Sc$_2$In$_3$B$_3$N$_8$ in Pm, no. 6
functional: HSE06
calculated direct gap E$_g$,dir: 1.945 eV

CdPSe$_3$ in R$\bar{3}$, no. 148, (0001) biaxial strain, ε = -2%
functional: HSE06@PBE
calculated direct gap E$_g$,dir: 2.505 eV

t-elemental selenium, (0001) biaxial strain, ε = +1.6%
functional: LDA
calculated direct gap E$_g$,dir: 0.471 eV
experiment: unstrained Se (P3221): smallest direct gap = 1.95 eV (at an unstated temperature)

GeSiO$_4$ in Cmmm, no. 65
functional: GW (G0W0@PBE)
calculated direct gap E$_g$,dir: 5.182 eV

PbO, sheet, +6% uniaxial strain in its plane, at right angles to a shortest lattice vector
functional: HSE06
calculated direct gap E$_g$,dir: 3.465 eV

Hf2Zr3S10, sheet, -1.2% biaxial strain in its plane
functional: HSE06@PBE
calculated direct gap E$_g$,dir: 2.094 eV

GeTiO$_4$ in Pmmm, no. 47, with the lattice vectors of GeSiO$_4$
functional: HSE06
calculated direct gap E$_g$,dir: 3.559 eV

CdPTe$_3$ in C2/m, no. 12
functional: HSE06@PBE
calculated direct gap E$_g$,dir: 1.184 eV